Simulation summary

At the PBEsol level, an O substitutional on F in TiHfF6 (Fm-3m) (x_O = 16.7%) shows a lattice parameter a of 8.015 Å, an average bond length at the dopant site (2 nearest neighbors) of 1.861 Å and a ΔV_atom/V_atom of -4.357 %.

At the HSE06 level, BiPbFr (Imm2) shows a lattice parameter a of 7.277 Å, a cell parameter along the b axis of 7.482 Å, a unit cell dimension c of 10.43 Å, a density ρ of 7.477 g/cm3, a mean nearest-neighbour distance of 3.466 Å and a shortest interatomic distance of 3.020 Å.

At the r2SCAN level, a Br substitutional on Te in stannite-type HgCu2SiTe4 (1-in-16 replacement) shows a lattice parameter a of 6.251 Å, a unit cell dimension c of 11.70 Å, an average bond length at the dopant site (4 nearest neighbors) of 3.085 Å and a ΔV_atom/V_atom of 1.963 %.

At the r2SCAN level, Pt6VTa (P4/mmm) shows a lattice parameter a of 3.948 Å and a unit cell dimension c of 7.866 Å.

According to HSE06+D3, Hf2S3Te (Pm) has a lattice parameter a of 6.400 Å, a cell parameter along the b axis of 3.698 Å, a unit cell dimension c of 6.384 Å, a density ρ of 6.384 g/cm3, a mean nearest-neighbour distance of 2.583 Å and an interaxial angle β in the conventional cell of 90.62 deg.

At the r2SCAN level, a Bi substitutional on Ge in Pt2Ge (I4/mmm) (1-in-8 replacement) shows a lattice parameter a of 3.975 Å, a unit cell dimension c of 6.519 Å, an average bond length at the dopant site (8 nearest neighbors) of 2.745 Å and a ΔV_atom/V_atom of 3.381 %.

At the r2SCAN level, Ca2AuN (Cmcm) shows a lattice parameter a of 3.528 Å, a cell parameter along the b axis of 18.19 Å, a unit cell dimension c of 4.929 Å, a density ρ of 6.113 g/cm3, a mean nearest-neighbour distance of 2.521 Å and a shortest interatomic distance of 2.393 Å. Measurements on it find a = 3.581, b = 18.064, c = 4.919 Å (diffraction, on the paper's own axes).

At the r2SCAN level, Ca2MnNi4As3 (P-4m2) (remark: not the ground state) shows a lattice parameter a of 4.004 Å and a unit cell dimension c of 9.945 Å.

At the HSE06 level, Te substituting for Se in BiSeO3Cl (P212121) (1 in 4) shows a lattice parameter a of 6.760 Å, a cell parameter along the b axis of 8.013 Å, a unit cell dimension c of 8.723 Å, an average bond length at the dopant site (3 nearest neighbors) of 1.875 Å and a ΔV_atom/V_atom of 0.922 %.

According to r2SCAN, CuIrTi4 (P4/mmm) has a lattice parameter a of 3.012 Å, a unit cell dimension c of 10.14 Å, a density ρ of 8.070 g/cm3, a mean nearest-neighbour distance of 2.685 Å and a shortest interatomic distance of 2.675 Å.

According to r2SCAN, Cr4V5 (I4/mmm) has a lattice parameter a of 8.745 Å, a unit cell dimension c of 2.893 Å, a density ρ of 6.945 g/cm3, a mean nearest-neighbour distance of 2.483 Å and a shortest interatomic distance of 2.474 Å.

According to r2SCAN, a Sn substitutional on In (6-fold site) in In3S4 (I41/amd) (1-in-12 replacement) has a lattice parameter a of 7.862 Å, a unit cell dimension c of 11.02 Å, an average bond length at the dopant site (6 nearest neighbors) of 2.850 Å and a ΔV_atom/V_atom of 0.966 %.